orthorhombic Nb₂CSi (No. 59) by DFT (r2SCAN) -> density 6.582 g/cm³, mean distance to the nearest neighbour 2.247 Å, lattice constant a 3.139 Å, lattice constant b 4.801 Å, lattice constant c 7.562 Å, mean distance from the Nb site to its first shell of neighbours 2.372 Å
rock-salt YSb by DFT (PBE) -> density 5.858 g/cm³, mean distance to the nearest neighbour 3.102 Å, lattice constant a 6.205 Å, mean distance from the Sb site to its 6 nearest neighbours 3.102 Å [experiment: density = 5.97 g/cm³ (cubic), a = 6.165 Å (diffraction)]